Simulation summary

Task: estimate the r2SCAN meta-GGA result for monoclinic Li$_{4}$HfTe$_{4}$ (P2/m).
Answer: calculated smallest valence-to-conduction band separation at the same k-point 0.61 eV

Task: estimate the LDA, of the electrons alone, at long wavelengths result for orthorhombic YP$_{2}$O$_{6}$F (I2$_{1}$2$_{1}$2$_{1}$).
Answer: optical refractive index 1.648 and birefringence δ 0.063

Q: What does r2SCAN with independent particles and r2SCAN's gap, at 1550 nm give for trigonal Ga$_{6}$S$_{7}$ (P-3m1) (gap: own, wavelength: 1550, thickness: 500)?
A: The index of refraction at λ = 1550 nm (if hν is below the direct bandgap) is 2.56 and the birefringence at 1550 nm (if below the direct band gap) is 0.005.

Q: What does HSE06 hybrid DFT give for CsCa(N3)Cl2 (Pnma)?
A: The calculated band gap is 5.96 eV.

Q: What does r2SCAN+rVV10 give for orthorhombic CsSb$_{2}$ClF$_{6}$ (Imm2)?
A: The frequency of the lowest-lying optic mode at the zone centre is -45 cm⁻¹ and the top of the phonon spectrum at Γ with the LO–TO correction applied is 577 cm⁻¹.

Task: estimate the r2SCAN+D3 result for Sr2CdBr2Cl4 (C2).
Answer: net magnetic moment μ 0.00 μ_B/atom

Task: estimate the r2SCAN+rVV10 result for KSrTa2O6 (P4/mmm).
Answer: average volume per atom 12.8 Å^3/atom

Q: What does r2SCAN+rVV10 give for cubic CuInI$_{4}$ (P-43m)?
A: The heat of formation is -0.28 eV per atom.

Q: What does r2SCAN+rVV10 give for orthorhombic Zn$_{3}$SbBr$_{3}$ (Pmm2)?
A: The mass density is 4.59 g/cc, the ΔE vs. competing phases is 46 meV/atom and the cohesive energy of the solid is 2.38 eV per atom.

Q: What does r2SCAN meta-GGA give for cubic Sc$_{6}$Ni$_{7}$Al$_{16}$ (Fm-3m)?
A: The heat of formation is -0.64 eV per atom.

Task: estimate the r2SCAN meta-GGA result for LiSi2As3 (Cmc21).
Answer: average volume per atom 21.7 Å^3/atom

Q: What does DFT (PBEsol) give for orthorhombic CeZr$_{2}$O$_{6}$ (Pca2$_{1}$)?
A: The mass density is 6.48 g/cc.

Task: estimate the the Bethe-Salpeter equation (on r2SCAN's bands) result for Cs3CoCl6 (Fm-3m).
Answer: lowest singlet exciton binding energy from the Bethe–Salpeter equation 2.779 eV, energy separation from S$_{1}$ to the first bright excitonic state 1915 meV and exciton singlet–triplet splitting 625.6 meV

Task: estimate the r2SCAN, from the Fermi surface result for orthorhombic Zr$_{2}$HIBr$_{5}$ (Amm2).
Answer: average plasma frequency 1.85 eV

Q: What does r2SCAN+rVV10 give for K2NaAlH6 (Fm-3m)?
A: The heat of formation is -0.36 eV per atom.

Experiment gives Ni(OH)2 (beta, brucite type, P-3m1) an ordered moment of 2 μB (powder, for Ni, neutron diffraction).
Task: estimate the r2SCAN meta-GGA result for Ni(OH)2 (Cm).
Answer: maximum on-site magnetic moment 1.63 Bohr magnetons, saturation magnetic polarisation J$_{s}$ 0.00 T and E(lowest non-FM order) − E(FM) -31 meV per magnetic atom

Task: estimate the r2SCAN meta-GGA result for tetragonal CsRh$_{2}$P$_{2}$ (I4/mmm).
Answer: net magnetic moment μ 0.00 μ_B/atom

Q: What does r2SCAN meta-GGA give for orthorhombic ScBe (Cmcm)?
A: The average volume per atom is 16.7 Å^3/atom.

Q: What does r2SCAN meta-GGA give for orthorhombic AgO$_{2}$ (Pnnm)?
A: The ΔE vs. competing phases is 133 meV/atom.

Task: estimate the DFT (PBEsol) result for tetragonal Na$_{2}$Li$_{7}$As$_{3}$ (I4/mmm).
Answer: mass density 2.85 g/cc

Q: What does an optimally tuned hybrid (PBE-based) give for Li2HfN2 (P-3m1)?
A: The tuned short-range exact-exchange admixture is 19.4 % and the Wannier spread Ω of the orbital used for tuning is 1.75 Å².

Task: estimate the r2SCAN, from the Fermi surface result for tetragonal Mo$_{5}$Ge$_{3}$ (I4/mcm).
Answer: average plasma frequency 3.16 eV

Q: What does r2SCAN meta-GGA give for orthorhombic SrPdBi (Pnma)?
A: The heat of formation is -0.83 eV per atom.

Task: estimate the PBEsol, Reuss's bound at 300 K result for cubic Yb$_{3}$LuPd$_{4}$ (Im-3m).
Answer: Reuss-averaged bulk modulus at 300 K (PBEsol) 85 GPa